DFT results

ordered W0.5Mo0.5Si2 (P2) / PET-OMAD-S (machine-learned potential) (remark: without LO-TO splitting) / highest zone-center phonon frequency: 425 cm-1
wurtzite SiGe (P63mc), -1.5% uniaxial strain along [11-20] / GFN1-xTB (tight binding) / energy relative to the unstrained cell: 1.839 meV/atom / uniaxial stress, positive in tension: -1.709 GPa
AsNbO4 (Pna21) / DFT-PBE / calculated smallest direct gap: 2.961 eV
PbAl2HfO6 (Imm2), biaxially strained by -1% in the (010) plane / DFT-PBE / longest distance from O to its first shell of neighbours: 2.124 Å / strain normal to the (010) plane: 1.046 %
cubic Laves phase SrRh2 / DFT-r2SCAN (remark: without LO-TO splitting) / highest zone-center phonon frequency: 214 cm-1
ordered Co2Si0.25Ge0.75 (P-6m2), external pressure of 5 GPa / DFT-r2SCAN / volume: 11 Å³/atom
Hf2TiSnO8 (P-42m) / DFT-PBE / formation energy: -2.9 eV/atom
TiVCN (R3m) / rev-vdW-DF2 / volume: 9 Å³/atom
ordered RuGe0.5Si0.5 (Pmn21) / MACE-MPA-0 (machine-learned potential) / volume: 14 Å³/atom
niobium monoarsenide (NbAs) (P63/mmc) / DFT-r2SCAN / volume: 18 Å³/atom; vs lab value: NbAs (I41md): volume 17.39 Å³/atom (diffraction)
cubic titanium disulphide, biaxially strained by +2.25% in the (001) plane / DFT-HSE06 / calculated smallest direct gap: 0.262 eV
Ti3Te4 (C2/m), biaxially strained by -1% in the (001) plane / DFT-PBE / lattice constant a: 14.26 Å / lattice constant b: 3.772 Å / lattice constant c: 7.101 Å / density: 6.499 g/cm³ / mean distance to the nearest neighbour: 2.750 Å / shortest distance from Ti to its first shell of neighbours: 2.712 Å
ErNbO2 (R-3m) / DFT-PBEsol / net magnetic moment: 0.6 μB/atom
Cd2HgS2Se (P3m1) / vdW-DF / volume: 29 Å³/atom
Mo3SnS8 (Imm2) / PBE+D3(BJ) / density of states within about 0.4 eV of the Fermi level: 0.220 states/eV per atom
NaFeS2 (P41212) / DFT-PBEsol / volume: 21 Å³/atom; vs lab value: NaFeS2 (I222): volume 22.84 Å³/atom (diffraction)